DFT results

Ta₂PtS₄Se₂, isolated sheet by DFT-r2SCAN → lattice constant a 3.329 Å, lattice constant b 18.53 Å, height between the outermost atoms 3.504 Å
Mo₃TaS₄Se₄ in Pm, No. 6 by r²SCAN+D3(BJ) → lattice constant a 7.332 Å, lattice constant b 3.285 Å, lattice constant c 9.835 Å, density 6.471 g/cm³, mean distance to the nearest neighbour 2.447 Å, β of the conventional cell 98.55 °
SrMgH4 in Cmc21 by DFT-r2SCAN → lattice constant a 3.956 Å, lattice constant b 13.52 Å, lattice constant c 5.563 Å; vs experimental value: a = 3.966, b = 13.685, c = 5.575 Å (295 K, neutron powder diffraction, on the paper's own axes)
AlInTe₃ in Cc, No. 9 by DFT-r2SCAN → lattice constant a 7.474 Å, lattice constant b 13.20 Å, lattice constant c 7.399 Å
NiCoSi₄ in Pmmn, No. 59 by DFT-r2SCAN → lattice constant a 3.763 Å, lattice constant b 5.337 Å, lattice constant c 7.550 Å
SnGe in R3m, Sb substituting for Sn (site 1 of 4), 1 in 16 by DFT-r2SCAN → lattice constant a 4.349 Å, lattice constant c 42.62 Å, mean distance from the doped site to its 4 nearest neighbours 2.761 Å, change in volume per atom 1.012 %
PNO in Cc, No. 9, arsenic atom occupying a nitrogen lattice site (AsN), 12.5% As doping by DFT-HSE06 → lattice constant a 6.775 Å, lattice constant b 6.823 Å, lattice constant c 4.633 Å, mean distance from the doped site to its 2 nearest neighbours 2.187 Å, change in volume per atom 6.445 %
ordered Mg₀.₅Zn₁.₅Rh in P2₁/m, No. 11 by DFT-r2SCAN → lattice constant a 5.232 Å, lattice constant b 4.046 Å, lattice constant c 7.999 Å, density 8.376 g/cm³, mean distance to the nearest neighbour 2.584 Å, β of the conventional cell 93.45 °